According to r2SCAN, 2H-LiTaS2 has a cell volume per atom of 16 Å^3/atom. According to strained cells' levels (r²SCAN, without spin-orbit coupling), the strontium cadmium oxide SrCdO2 (R-3m, rhombohedral) (temperature: 600, bands: hse06, carriers: holes, doping: 21) has a DP constant for holes of 0.9 eV. At the r2SCAN level, LaO(O2) (Cmcm, orthorhombic) (remark: the magnetic order is undecided) shows a maximum on-site magnetic moment of 0.33 μ_B, a net magnetization of 0.00 T and a lowest energy among non-FM spin configurations, referenced to FM of -1 meV per magnetic atom. At the HSE06 level, RhIrS3 (R-3) shows a calculated smallest valence-to-conduction band separation at the same k-point of 1.77 eV. According to r²SCAN+rVV10, RbTe2 (I4/mmm) has a net magnetization of 0.0 μB per atom. At the HSE06 level, FeGeSi (Cmce, orthorhombic) shows a calculated energy gap of 1.2 eV. At the r2SCAN level, LaGeAsO6 (P312) (temperature: 300) shows a lattice thermal conductivity along the c axis at 300 K (BTE, r2SCAN) of 7.69 W/(m K). At the Boltzmann transport at a constant relaxation time (r²SCAN's bands fitted to HSE06's, with spin-orbit coupling) level, IrPTe (P213) (temperature: 600, bands: hse06, doping: 21) shows a thermopower at 600 K for hole doping of 10²¹ cm⁻³ within the constant scattering time approximation of 87 μV/K, a hole conductivity effective mass at p = 10²¹ cm⁻³ and 600 K of 0.57 m0, a N_v*K* (p = 10²¹ cm⁻³, T = 600 K) of 4.5, a (S²σ)_max for hole doping (CRTA, τ = 10 fs, T = 600 K) of 46.2 μW/(cm K²), a maximum p-type power factor along the best axis at 600 K (τ = 10 fs) of 46.2 μW/(cm K²) and a ratio of the maximum p-type power factor along the best axis to the worst-axis power factor at the same carrier concentration and 600 K of 1.0. At the r²SCAN+rVV10 level, the lithium tin sulfide Li2SnS3 (C2/m, monoclinic) shows a density ρ of 3.52 g cm⁻³, a decomposition energy (negative if stable) of -23 meV atom⁻¹ and a cohesive energy (E_coh) of 3.72 eV atom⁻¹. Measurements on Li2SnS3 (monoclinic, C2/c) find a density of 3.507 g/cm³ (X-ray density). At the HSE06 level, CuTeSeBr (P21/c, monoclinic) shows a calculated smallest valence-to-conduction band separation at the same k-point of 1.88 eV. At the r2SCAN level, Ta2Tl2CS2 (R-3m) shows a √⟨v_F²⟩ of 8.41 10⁵ m/s, a Drude plasma frequency for E ∥ a of 6.57 eV, a b-axis plasma frequency of 6.57 eV, a c-axis plasma frequency of 2.38 eV and an in-plane ⟨ω_p⟩ (r2SCAN) of 6.57 eV. According to r²SCAN+rVV10, rhombohedral bismuth iodide has a shear modulus G of 7 GPa and an elastic modulus of 18 GPa. According to HSE06, La3Ga2AlCr2O12 (I-42d) has a calculated energy gap of 4.5 eV. At the r2SCAN level, the Rb2GeH2(011) surface (P-1, triclinic) shows a γ_surf of 0.1 J/m^2. According to r2SCAN, ordered ScIn1.5Al1.5S6 (P312, trigonal) has a density ρ of 2.40 g cm⁻³, a decomposition energy (negative if stable) of 83 meV atom⁻¹ and a cohesive energy (E_coh) of 4.30 eV atom⁻¹. According to r2SCAN, the thorium ruthenium phosphide ThRuP8 (P-31c, trigonal) has a cell volume per atom of 19 Å^3/atom. At the Boltzmann transport at a constant relaxation time (r²SCAN's bands fitted to HSE06's, with spin-orbit coupling) level, ordered Sn0.75Ge0.25 (Pna21, orthorhombic) (temperature: 300, bands: hse06) shows a S (undoped, T = 300 K) of -71 μV/K. According to r²SCAN, of the electrons alone, at long wavelengths, TlInS2 (thallium indium disulfide) (R-3m, rhombohedral) has a birefringence magnitude of 0.378 and a refractive index of 2.959. In experiments on TlInS2 (C2/c), the refractive index is 2.56 (in the basal plane, 300 K, Wemple-DiDomenico fit to the index from reflection and transmission). According to r2SCAN, monazite-type CaSO4 (P21/c) has a ΔE_f of -2.4 eV atom⁻¹. When CaSO4 (Cmcm) is measured, the formation enthalpy is -1434.5 kJ/mol (298 K, anhydrous). At the Ziman's formula (on r²SCAN's electron-phonon coupling, with PBEsol's spin-orbit correction) level, TaWCN (Pmm2, orthorhombic) (spin-orbit: if heavy) shows a phonon-limited temperature coefficient of resistivity α (300 K) of 0.487 % per K. According to r2SCAN, Dy2Ni9Ga8 intermetallic (R-3m, rhombohedral) has a ΔE_f of -0.5 eV atom⁻¹. At the r2SCAN level, the (011) facet of beryllium molybdenum oxide Be2MoO4 (Pnma, orthorhombic) shows a γ_surf of 0.5 J/m^2. According to r²SCAN+U, the calcium vanadium oxide CaV2O4 (C2221, orthorhombic) has a calculated smallest valence-to-conduction band separation at the same k-point of 1.40 eV. When CaV2O4 (calcium ferrite type, Pnma) is measured, the optical gap is 0.07 eV (polycrystal, optical conductivity). According to Boltzmann equation in r²SCAN, BaGeO3 (P212121) (temperature: 300) has an average lattice thermal conductivity at 300 K (r2SCAN) of 1.5 W/(m K), a smallest eigenvalue of the κ_L tensor at 300 K (r2SCAN-BTE) of 1.08 W/(m K), a κ_L anisotropy (max/min) at 300 K from the r²SCAN phonon BTE of 1.88, an average relative linewidth ⟨Γ/ω⟩ at 300 K from the r2SCAN phonon Boltzmann equation of 4.22 % and an off-diagonal share of the lattice thermal conductivity at 300 K from r2SCAN Boltzmann transport of 17.46 %. According to r²SCAN+rVV10, RbCuTeS3 (Pbca, orthorhombic) has a net magnetization of 0.0 μB per atom. According to PBEsol, the (301) facet of lanthanum bismuth antimonide La4Bi2Sb (I-42d, tetragonal) has a γ_surf of 0.9 J/m^2. At the Boltzmann equation in r²SCAN level, Cu2SiO3 (Cmc21, orthorhombic) shows an off-diagonal share of the lattice thermal conductivity at 300 K from r2SCAN Boltzmann transport of 9.65 %, a κ_L anisotropy (max/min) at 300 K from the r²SCAN phonon BTE of 1.65, a smallest eigenvalue of the κ_L tensor at 300 K (r2SCAN-BTE) of 2.84 W/(m K), an average relative linewidth ⟨Γ/ω⟩ at 300 K from the r2SCAN phonon Boltzmann equation of 2.80 % and a direction-averaged lattice contribution to the thermal conductivity at 300 K from Boltzmann transport theory at the r2SCAN level of 3.68 W/(m K). At the r²SCAN+rVV10 level, the rubidium copper niobium telluride Rb2CuNbTe4 (Fddd, orthorhombic) (temperature: 300) shows a lattice thermal conductivity along the c axis at 300 K (BTE, r2SCAN) of 0.27 W/(m K). According to r2SCAN, the iridium germanide Ir3Ge7 (Im-3m, cubic) has a density ρ of 10.93 g cm⁻³, a decomposition energy (negative if stable) of 10 meV atom⁻¹, a cohesive energy (E_coh) of 5.08 eV atom⁻¹ and a density of states at the Fermi level of 0.07 per eV per atom. At the PBEsol level, Mo3Ir (Pm-3n) shows a shear modulus G of 120 GPa and an elastic modulus of 319 GPa. According to r²SCAN+rVV10, the RbPbAt3(12-32) surface (R3c, rhombohedral) (remark: perhaps lowered by a distortion) has a γ_surf of 0.2 J/m^2. According to r²SCAN, of the electrons alone, at long wavelengths, Li2Ge2TeSe2 (R-3m, rhombohedral) has a birefringence magnitude of 1.029 and a refractive index of 3.949.